Calculations on corundum-type Ga₂O₃ with r2SCAN meta-GGA yield an electron effective mass m* of 0.26 m₀. As measured, Ga2O3 (alpha (corundum, rhombohedral), R-3c) has an electron mass of 0.316 m_e (film, along c, infrared ellipsometry).